Computed values

- In2SnGeSe4 in P2/m, No. 10: WC computed electronic band gap 0.00 eV
- Fe-Ir compound FeIr3 in Pm-3m, No. 221, (111)-plane biaxial strain: +0.75%: BEEF-vdW electronic density of states near the Fermi level (within about 0.4 eV) 1.088 states/eV per atom, largest on-site spin moment 2.537 μ_B
- bismuth oxytelluride (Bi2O2Te) in I4/mmm, No. 139: r2SCAN meta-GGA photon energy at which the absorption coefficient reaches 10 μm⁻¹ 1.675 eV, 589 nm reflectivity 40.62 %, refractive index at 589 nm 4.313, optical constant k at λ = 589 nm 0.908, refractive index at 193 nm 1.247, optical constant k at λ = 193 nm 1.945
- sodium cadmium arsenide Na4CdAs2 in R-3m, No. 166, (0001)-plane biaxial strain: +2.4%: GW (G₀W₀@r2SCAN) computed minimum direct energy gap 1.579 eV
- hafnium indium phosphide Hf2InP in P6_3/mmc, No. 194, (0001)-plane biaxial strain: +0.75%: SCAN+rVV10 electronic density of states near the Fermi level (within about 0.2 eV) 0.291 states/eV per atom
- NbV4Rh in F-43m, +1.5% uniaxial strain along [001]: r2SCAN meta-GGA density 7.741 g/cm3, average nearest-neighbor distance 2.597 Å, shortest bond length from Rh to its first coordination sphere 2.888 Å, longest center-to-vertex distance in the Rh coordination polyhedron 3.031 Å, average transverse strain -0.526 %
- CuAl2-type iron digermanide: BEEF-vdW spin polarization around the Fermi energy -7.51 %, largest on-site spin moment 1.408 μ_B [measured: ordered moment 1 μB (for Fe, 4.2 K, approximate)]
- Cs4Cu2PSb in Amm2, No. 38: TASK (remark: doubtful) hole effective mass mh* harmonically averaged over directions 1.581 m_e
- U-Hg compound UHg2 in P6/mmm, No. 191, under biaxial strain of +3.6% in the (0001) plane, other dimensions fixed: DFT (PBEsol) computed electronic band gap 0.00 eV
- cobalt palladium germanide Co5PdGe3 in Amm2, No. 38: DFT (PBEsol) net magnetization 0.47 μ_B/atom
- yttrium lanthanum oxide YLa3O6 in R-3, No. 148: HSE06 hybrid DFT electron band mass 0.55 m_e
- tantalum monophosphide (TaP) in I4_1md, No. 109, (100)-plane biaxial strain: +3%: HSE06 hybrid DFT computed electronic band gap 0.00 eV [measured: unstrained TaP (I41md): band gap 0 eV (metallic, no gap)]